Simulation summary

## NaInSnS4 (P2/m, No. 10)
GGA-PBE results
calculated smallest direct gap: 1.65 eV

## chalcopyrite CuAlSe2
r2SCANh results
calculated smallest direct gap: 2.24 eV
calculated density: 4.78 g/cm³
energy relative to competing phases: -63 meV/atom
measured: band gap = 2.74 eV (single crystal, 77 K, photoreflectance A exciton), density = 4.7 g/cm³ (chalcopyrite)

## Fe2O3 (C2)
r2SCAN+U results
calculated smallest direct gap: 2.25 eV
measured: Fe2O3 (corundum, R-3c): smallest direct gap = 2.58 eV (photoelectrochemical spectral response)

## HgWSe2 (P-6m2, No. 187)
r2SCAN+rVV10 results
calculated smallest direct gap: 0.90 eV

## Na4BeN2 (R-3m)
HSE06 results
calculated smallest direct gap: 1.34 eV

## La(SO4)I (P-1, No. 2)
BEEF-vdW results
calculated smallest direct gap: 1.66 eV

## BaGa2O4 (I-4, No. 82)
HSE06 results
calculated smallest direct gap: 4.99 eV

## Ag2BaSiSe4 (I222, No. 23)
HSE06 results
calculated smallest direct gap: 1.86 eV
calculated density: 5.45 g/cm³
energy relative to competing phases: -36 meV/atom
measured: Ag2BaSiSe4 (tetragonal, I-42m): density = 5.631 g/cm³ (calculated from X-ray cell)

## CsAcPo2 (R3m, No. 160)
HSEsol results
calculated smallest direct gap: 2.56 eV
calculated density: 6.80 g/cm³

## KLiIn (I-42m, No. 121)
HSE06 results
calculated smallest direct gap: 0.44 eV

## MnPtF6 (R-3, No. 148)
HSE06 results
calculated smallest direct gap: 3.08 eV

## ScGaO3 (R-3)
GGA-PBE results
calculated smallest direct gap: 4.33 eV

## Li4Sr3Ge2N6 (C2/m, No. 12)
HSEsol results
calculated smallest direct gap: 3.44 eV
calculated density: 4.52 g/cm³
energy relative to competing phases: 33 meV/atom

## AgBSe2 (I-42d, No. 122)
HSEsol results
calculated smallest direct gap: 2.46 eV
calculated density: 6.21 g/cm³
energy relative to competing phases: 20 meV/atom

## SnCl2F2 (Cmce, No. 64)
HSE06 results
calculated smallest direct gap: 4.00 eV

## Pb3CdO4Br2 (I-4m2, No. 119)
HSE06 results
calculated smallest direct gap: 1.53 eV

## K2ZnTe2 (Imm2)
HSE06 results
calculated smallest direct gap: 1.37 eV
measured: K2ZnTe2 (Ibam): band gap = 3.0 eV (powder, optical)

## LiSr4CuO4(CO3)2 (I-42m)
r²SCAN results
calculated smallest direct gap: 2.08 eV

## ordered Au2Te0.3S0.7 (P1, No. 1)
HSEsol results
calculated smallest direct gap: 2.33 eV
calculated density: 9.84 g/cm³
energy relative to competing phases: 44 meV/atom

## Bi4(Te2O10)(IO3)2Cl2 (Cc, No. 9)
HSE06 results
calculated smallest direct gap: 4.34 eV

## Y3Si2O6Cl5 (C2/m, No. 12)
HSE06 results
calculated smallest direct gap: 6.19 eV

## LiBaFeTe3 (Cmcm, No. 63)
r²SCAN results
calculated smallest direct gap: 0.87 eV

## CdGaCl4 (P-1, No. 2)
HSE06 results
calculated smallest direct gap: 3.87 eV

## Ba2MgF6 (I4/m, No. 87)
r2SCAN0 results
calculated smallest direct gap: 9.96 eV
calculated density: 5.11 g/cm³
energy relative to competing phases: 64 meV/atom